PBE+D3(BJ) gives a sheet of Sb2SSeTe (P21/m) (1 layer) an electron affinity χ of 4.5 eV.
r²SCAN predicts that the WTaC (112̄0) surface (P3m1) (d_slab = 4.6 Å) has a DOS within ~0.2 eV of E_F of 0.698 states/eV per atom.
PBE gives the V_Ag⁰ defect in AgNO₃ (R3c) (calculated in a cell of 40 atoms) (remark: doubtful) a net magnetic moment of the simulation cell (spin only) of 0.333 μB and a largest atomic spin magnetic moment of 0.024 μB.
PBEsol predicts that PdPtAs4 (P-1) has a ΔE_f of -0.3 eV/atom.
PBE gives the In_Cu defect in CuBa₂O₂Te (P4/mmm) (1/4 substitution) a cell length a of 4.254 Å, a lattice parameter c of 7.680 Å, a mean dopant–neighbour distance over the 4 closest atoms of 2.215 Å and a relative variation of the volume per atom of 0.864 %.
LDA gives the MoW₅ (010) surface (Cmmm) (d_slab = 9.0 Å) (remark: doubtful) a DOS within ~0.2 eV of E_F of 0.852 states/eV per atom.
PBE0@PBE gives the Al₂GaP₃ (010) surface (Imm2) (d_slab = 17.5 Å) an ionization energy of 6.3 eV.
PBEsol predicts that the (0001) surface of MnCo2 (P-3m1) (17.9 Å film) (remark: doubtful) has a work function of 4.9 eV.
PBE predicts that the TaYO₄ (100) surface (I4̄m2) (d_slab = 8.0 Å) has a surface energy γ of 0.6 J/m^2.
PBEsol predicts that IrRu (P6̄m2) has a volume of 14 Å^3/atom.
LDA gives the V_Si⁰ defect (next to 4 Si) in SnSi₃ (Pmn2₁) (calculated in a cell of 32 atoms) a calculated gap between the highest occupied and lowest unoccupied levels of 0.000 eV.
LDA predicts that a two-dimensional (2D) nanosheet of Al₂TeSe (R3m) (1-layer) has an ionization energy of 5.4 eV.
PBE gives the (100) surface of D022 TaPd3 (I4/mmm) (3.9 Å film) a surface energy γ of 2.0 J/m^2.
LDA predicts that the rutile TiO₂ (100) surface (d_slab = 4.6 Å) has an electron affinity χ of 4.8 eV. As measured, TiO2 (rutile, P42/mnm) has an electron affinity of 4 eV (single crystal, derived from Au barrier height, assuming effective mass 9 m0, Au Schottky barrier).
PBE predicts that the Ti₃HfN₄ (110) surface (P4/mmm) (d_slab = 4.3 Å) has a DOS within ~0.2 eV of E_F of 0.566 states/eV per atom.
PET-OMat-S (machine-learned potential) gives rhombohedral NbLiO₃ (R3c) a volume of 11 Å^3/atom. As measured, it has a volume of 10.63 Å³/atom (293 K, diffraction).
PBEsol gives Al₄RuOs (C2/m) a lowest optical phonon frequency at Γ (imaginary shown as negative) of 131.8 1/cm.
HSEsol predicts that half-Heusler SnPtTh has a calculated widest gap in the density of states around E_F of 1.079 eV and a calculated gap between the highest occupied and lowest unoccupied levels of 1.079 eV.
SevenNet-l3i5 (machine-learned potential) predicts that the CaHF (110) surface (F4̄3m) (d_slab = 9.7 Å) has a surface energy γ of 0.5 J/m^2.
r²SCAN gives the V_Si⁰ defect in cubic SiP₂ (phosphorus-rich, 24 atoms/cell) (remark: doubtful: it includes the strain energy of another functional's geometry) an E_form of 3.1 eV.
r²SCAN predicts that marcasite-type RuSb2 (Pnnm) has a calculated energy band gap of 0.2 eV. In experiments on RuSb2 (Pnnm), the band gap is 0.3 eV (powder, 300 K, thermal activation of conductivity).
LDA gives the (11-20) surface of Zn2SSe (R3m) (5.8 Å film) (remark: doubtful: it includes the strain energy of another functional's geometry) a surface energy γ of 0.7 J/m^2.
r²SCAN gives GaIrLi₂ (F4̄3m) a DOS within ~0.4 eV of E_F of 0.272 states/eV per atom.
LDA predicts that the O_N defect in AlBNP (P6̄m2) (1/12 substitution) (remark: doubtful: it includes the strain energy of another functional's geometry) has a substitution energy of -3.4 eV.
r²SCAN predicts that Ti substituting for Ta in ScTaC2 (R-3m) (1 in 7) has a DOS within ~0.4 eV of E_F of 0.158 states/eV per atom.
PBEsol gives the Ga_Si defect (site 9 of 9) in GeSi₃ (P3m1) (11.1% Ga doping) (remark: doubtful) a mean dopant–neighbour distance over the 4 closest atoms of 2.445 Å and a relative variation of the volume per atom of 1.391 %.
r2SCAN+rVV10 predicts that the In_Mn defect in MnK₆O₄ (P6₃mc) (1/4 substitution) (remark: doubtful: the moment doesn't fit the electron count, so bands are partly filled on this k-mesh) has a net magnetic moment of the simulation cell (spin only) of 14.22 μB and a largest atomic spin magnetic moment of 3.784 μB.
PBE predicts that a slab cut parallel to the (100) plane of AlGa₄P₅ (thickness ≈ 9 Å, indexed as {310} in the underlying cubic cell, In substituted for the outermost Ga) has an ionization energy of 4.5 eV.
PBEsol predicts that the V_Sb⁰ defect (site 2 of 3) in Cu₈Sb₃As (P4mm) (calculated in a cell of 24 atoms) has a DOS within ~0.4 eV of E_F of 0.334 states/eV per atom.
PBE predicts that RhRu (R3̄m) has a cell length a of 2.692 Å and a lattice parameter c of 13.29 Å.
HSE06 predicts that the Al₅PAs₃Sb (112̄0) surface (R3m) (d_slab = 8.1 Å) has a calculated direct gap E_g,dir of 1.942 eV.
HSEsol predicts that the Cd_Al defect (next to 4 As) in Al₂PAs (R3m) (1/16 substitution) (remark: doubtful) has a net magnetic moment of the simulation cell (spin only) of 0.000 μB and a largest atomic spin magnetic moment of 0.000 μB.